1. AgPbSF (P4bm, No. 100): r2SCAN+rVV10 formation energy per atom -1.18 eV atom⁻¹
2. fluorite-type barium fluoride: r2SCAN0 cell volume per atom 19.6 A^3/atom; vs expt.: volume 19.86 Å³/atom (diffraction)
3. Ca2ZrSi4O12 (P21/m, No. 11): DFT-r2SCAN cell volume per atom 13.5 A^3/atom
4. NaFe4S2 (P42/mnm, No. 136): DFT-r2SCAN cell volume per atom 14.2 A^3/atom
5. Cu3Fe2AlO6 (C2/m, No. 12): DFT-r2SCAN formation energy per atom -1.57 eV atom⁻¹
6. RbCoBr3 (P63/mmc, No. 194): r2SCAN+rVV10 formation energy per atom -1.20 eV atom⁻¹
7. Mg2Cr(PO4)2 (P-1, No. 2): r2SCAN+U highest magnetic moment on any atom 3.06 Bohr magnetons, magnetisation μ_0M 0.00 T, E(lowest non-FM order) − E(FM) -8 meV per magnetic atom
8. FeNb2O6 (iron(II) niobate) (C2/m, No. 12): r2SCAN+U formation energy per atom -2.62 eV atom⁻¹